GGA-PBE gives GeSi₂O₆ (C2) (uniaxial [100] strain of -1.2%) a unit-cell parameter a of 8.704 Å, a b-axis length of 5.012 Å, a cell parameter along the c axis of 5.589 Å, a ρ_calc of 3.062 g/cm³, an average nearest-neighbour interatomic distance of 1.645 Å and a minimum distance from Si to its nearest neighbors of 1.627 Å.
GGA-PBE predicts that MoCr₆Co (P-6m2) (remark: doubtful: it includes the strain energy of another functional's geometry) has a formation energy of 0.41 eV/atom.
DFT-LDA gives Hf₂WTiO₈ (Cmmm) a mean atomic volume of 11.4 Å3/atom.
PET-OMat-S (machine-learned potential) gives NbCrN₂ (P3m1) a mean atomic volume of 12.0 Å3/atom.
GGA-PBE predicts that L12 TiPt3 (Pm-3m) has a unit-cell parameter a of 3.946 Å, a ρ_calc of 17.11 g/cm³ and an average nearest-neighbour interatomic distance of 2.791 Å. As measured, TiPt3 (Pm-3m) has a = 3.898 Å (L1_2, 298 K).
DFT-LDA gives Si₅C₃Ge₂ (R3m) a mean atomic volume of 14.2 Å3/atom.
GGA-PBE predicts that Ni₃Sn₂Sb₂ (C2/m) (uniaxial [001] strain of +1%) has a unit-cell parameter a of 12.31 Å, a b-axis length of 4.077 Å, a cell parameter along the c axis of 5.357 Å, a ρ_calc of 8.321 g/cm³, an average nearest-neighbour interatomic distance of 2.596 Å and a minimum distance from Sb to its nearest neighbors of 2.543 Å.
GW (G0W0 from PBE) gives rutile titanium dioxide (shear strain of +4.5% between the [100] and [001] directions) a computed band gap of 3.00 eV. In the lab, unstrained TiO2 (rutile, P42/mnm) shows a band gap of 3.0 eV.
PBE+D3(BJ) gives BiSe₃ (P4/mmm) (cell parameters taken from AuSe₃) an average DOS within approximately ±0.2 eV of the Fermi level of 0.488 states/eV per atom, a C11 of 253.0 GPa, a C12 of 80.64 GPa, a C13 of 74.27 GPa, a C33 of 204.8 GPa and a C44 of -4.92 GPa.
WC predicts that Ga₃AlSb₄ (R3m) has a mean atomic volume of 29.3 Å3/atom.
GGA-PBEsol predicts that RbLiTa₂O₆ (R32) has a mean atomic volume of 12.4 Å3/atom.
PBE+D3(BJ) predicts that hexagonal cadmium telluride (remark: without LO-TO splitting) has a highest phonon wavenumber at q = 0 (without LO–TO splitting) of 147 cm⁻¹. Experiment gives CdTe (F-43m) a highest zone-centre phonon of 141 cm⁻¹ (Raman scattering).
GGA-PBEsol predicts that LiAgF₂ (Cm) (uniaxial [100] strain of -2.4%) has an average electron effective mass of 0.76 m₀.
GGA-PBEsol gives CoAg₂Cu₂ (R3m) ((0001) plane strained biaxially by +1.5%, remaining dimensions unchanged) an average DOS within approximately ±0.2 eV of the Fermi level of 0.638 states/eV per atom, a spin polarisation in the vicinity of the Fermi level of -52.88 %, a highest spin magnetic moment among all atomic sites of 1.688 μB and an average in-plane normal stress (+ tensile, − compressive) of 4.870 GPa.
GGA-PBE gives CuSn₂Sb₂ (P-3m1) (at 2 GPa) a mean atomic volume of 23.9 Å3/atom.
GGA-PBE gives AlHfN₂F (P-6m2) a formation energy of -1.57 eV/atom.
DFT-LDA gives ZnSnO2 (P4mm) (remark: without LO-TO splitting) a highest phonon wavenumber at q = 0 (without LO–TO splitting) of 553 cm⁻¹.
GGA-PBEsol gives a 2D sheet of Sn₂Ge₂P₂IBr (biaxially strained in plane by +1.5%) (remark: doubtful) a harmonic average of the effective mass of holes over crystal directions of 1.661 m₀.
PET-OMAD-S (machine-learned potential) predicts that monoclinic rubidium molybdate has a mean atomic volume of 20.0 Å3/atom. Measurements on it find a volume of 20.24 Å³/atom (diffraction).
GGA-PBE predicts that GaSb (gallium antimonide) (P6₃mc) (cell parameters taken from InSb) (remark: doubtful) has a C44 of 17.91 GPa, an isotropic Poisson ratio (VRH) of 0.047, an isotropic aggregate VP of 3.104 km/s, a transverse sound velocity vt of the polycrystalline aggregate of 2.140 km/s and a Debye temperature (elastic) of 209.8 K. When GaSb (F-43m) is measured, the Debye temperature is 269 K (from the low-temperature elastic constants, on a single crystal). When unstrained GaSb (F-43m) is measured, the Poisson's ratio is 0.248 (isotropic average of measured elastic constants), the longitudinal speed of sound is 4.3 km/s and the transverse speed of sound is 2.52 km/s.
GGA-PBEsol predicts that TaP (tantalum phosphide) (Fm-3m) (remark: without LO-TO splitting) has a highest phonon wavenumber at q = 0 (without LO–TO splitting) of 282 cm⁻¹. Experimentally, TaP (I41md) has a highest zone-centre phonon of 411 cm⁻¹ (single crystal, Raman at room temperature).
MS2 gives Rh₂Sb (Fm-3m) a mean atomic volume of 17.8 Å3/atom. Experiment gives Rh2Sb (Pnma) a volume of 15.89 Å³/atom (diffraction).
DFT-LDA gives FePtNi₂ (Pmmm) a net magnetization of 1.02 μB/atom.
GGA-PBEsol gives Y3Ga2Al3N8 (P3m1) a computed minimum direct band gap of 1.824 eV.
GW (G0W0 from PBE) predicts that rock-salt lead telluride has a computed minimum direct band gap of 0.988 eV. As measured, it has a smallest direct gap of 0.32 eV (rocksalt, 300 K).
DFT-LDA predicts that MnVAs2Br2 (Pm) has a computed band gap of 0.00 eV.
revTPSS gives TaGe₂Sb (R3m) an average DOS within approximately ±0.2 eV of the Fermi level of 0.563 states/eV per atom and a ⟨vF⟩ of 3.872 10⁵ m/s.
MACE-MPA-0 (machine-learned potential) gives La₂Ti₂O₅S (P4/mmm) (remark: without LO-TO splitting) a highest phonon wavenumber at q = 0 (without LO–TO splitting) of 573 cm⁻¹.
LDA (VWN) gives MoReS₄ (P-6m2) an average DOS within approximately ±0.2 eV of the Fermi level of 0.612 states/eV per atom and a highest spin magnetic moment among all atomic sites of 0.000 μB.
GGA-PBEsol gives quaternary Heusler MnCoNiSn (F-43m) an average DOS within approximately ±0.2 eV of the Fermi level of 0.871 states/eV per atom, a ⟨vF⟩ of 3.200 10⁵ m/s, a spin polarisation in the vicinity of the Fermi level of -45.19 % and a highest spin magnetic moment among all atomic sites of 3.377 μB.
WC predicts that CaPbHfTiO₆ (Pm) (remark: doubtful: the cell's symmetry or starting geometry may have kept it from a lower structure) has an average electron effective mass of 0.96 m₀.
GGA-PBEsol gives Sr2HfNbO6 (P4/mmm) a ρ_calc of 6.743 g/cm³, an average nearest-neighbour interatomic distance of 2.187 Å, a unit-cell parameter a of 4.056 Å, a cell parameter along the c axis of 8.124 Å and an average distance from the Nb site to its 6 nearest neighbors of 2.021 Å.